Calculated properties

- RaPtCl6 (R-3m, rhombohedral), biaxial ε∥ = -0.75%, (0001) plane: DFT-PBEsol calculated bandgap energy 1.4 eV
- BaLaPd2P2 (P-3m1, trigonal), biaxial ε∥ = -2.4%, (0001) plane: SG4 near-Fermi-level density of states (DOS, window half-width ≈ 0.2 eV) 0.279 states/eV per atom, strain energy 18.21 meV atom⁻¹, avg. in-plane stress (+ = tension) -5.716 GPa
- BiVF6 (R-3, rhombohedral): LAK (remark: doubtful: the run may have ended in a false, metastable or unconverged electronic or spin state) near-Fermi-level density of states (DOS, window half-width ≈ 0.2 eV) 0.970 states/eV per atom, near-EF spin polarization 100 %
- strontium digallide (P6/mmm, hexagonal), +4.5% [1-100] uniaxial strain, lateral dimensions fixed: MACE-MPA-0 (machine-learned potential) strain energy 14.49 meV atom⁻¹, uniaxial stress (+ tensile, − compressive) 3.623 GPa
- Pu2Pt2Sn (P4/mbm, tetragonal): DFT-r2SCAN ΔHf -1.0 eV per atom
- Pt3Ag5 (Cmmm): r2SCAN-L V/N 17 Å³ per atom
- AlNb2Mo (Fm-3m, cubic): rSCAN (remark: doubtful: it includes the strain energy of another functional's geometry) energy per atom referenced to the Immm structure 44.45 meV atom⁻¹
- HfMnAg (I4mm, tetragonal): DFT-PBEsol ΔHf 0.1 eV per atom
- HfCrRuAl (F-43m), +0.8% biaxial strain in the (111) plane: rSCAN magnetic moment per atom 0.8 μ_B/atom
- beta-mercury sulfide (F-43m, cubic), biaxial ε∥ = -0.75%, (001) plane: DFT-PBEsol strain energy 0.376 meV atom⁻¹, avg. in-plane stress (+ = tension) -0.310 GPa
- AlB2-type tungsten diboride (P6/mmm, hexagonal): BLYP V/N 9 Å³ per atom; vs lab value: volume = 8.03 Å³/atom (diffraction)
- Ni3Cu2Ga (Cmmm), +2% uniaxial strain along [001]: DFT-r2SCAN cell length a 3.653 angstrom, b 10.82 angstrom, cell length c 3.405 angstrom, volumetric mass density 9.198 g/cc, average nearest-neighbor distance ⟨dNN⟩ 2.471 angstrom, smallest first-neighbour distance of gallium 2.475 angstrom
- ordered Al2Se2Te0.5S0.5 (Pmm2, orthorhombic), +3% equibiaxial strain in (100), other strain components zero: DFT-r2SCAN orientationally averaged effective hole mass (harmonic average) 1.695 m₀, strain energy 10.51 meV atom⁻¹, avg. in-plane stress (+ = tension) 1.936 GPa
- CaRhCoP2 (I-4m2, tetragonal), biaxial ε∥ = +1.5%, (100) plane: N12 magnetic moment per atom 0.1 μ_B/atom
- Hf3Mo2Se9Te (P3m1, trigonal), pressure: 0.5 GPa: r2SCAN+rVV10 V/N 23 Å³ per atom
- Hf2SnSSe5 (P3m1, trigonal): rev-vdW-DF2 orientationally averaged effective hole mass (harmonic average) 0.276 m₀
- CsCuAs (C2/m), -0.5% biaxial strain in the (100) plane: DFT-r2SCAN V/N 31 Å³ per atom
- TiAg (Pm-3m, cubic): r2SCAN-L near-Fermi-level density of states (DOS, window half-width ≈ 0.2 eV) 0.782 states/eV per atom, average Fermi velocity 3.287 10⁵ m/s, near-EF spin polarization 5.21 %, largest on-site spin moment 0.780 μB, energy per atom referenced to the P4/mmm structure -15.65 meV atom⁻¹
- zinc hexafluorotitanate (Fm-3m, cubic), pressure: 8 GPa: vdW-DF2 calculated bandgap energy 4.1 eV
- copper indium sulfide (Fdd2, orthorhombic), I-42d-type ordering: evGW0@r2SCAN calculated bandgap energy 0.5 eV; vs lab value: CuInS2 (chalcopyrite, I-42d): band gap = 1.55 eV (direct)
- Li2InBS4 (Ama2): DFT-HSE06 (remark: doubtful: it includes the strain energy of another functional's geometry) energy relative to the ordered I-4 structure 49.68 meV atom⁻¹
- ordered Ba0.5Ca0.5Ta0.5Nb0.5O3 (F-43m, cubic), uniaxially strained by +1% along [001]: MACE-MPA-0 (machine-learned potential) strain energy 1.185 meV atom⁻¹, uniaxial stress (+ tensile, − compressive) 2.741 GPa
- α-SnSe (Pnma): rev-vdW-DF2 electron band mass 0.16 m₀
- hexagonal Mn3Ge (P63/mmc), +1.5% uniaxial strain along [0001]: DFT (LDA) magnetic moment per atom 1.7 μ_B/atom; vs lab value: unstrained Mn3Ge (D0_22, I4/mmm): saturation moment per atom = 0.23 μB (298 K, composition Mn3.4Ge)